With LAK, we obtain for zinc-blende HgS an atomic volume of 28 Å^3/atom. Measurements on HgS (F-43m) find a volume of 25.05 Å³/atom (diffraction).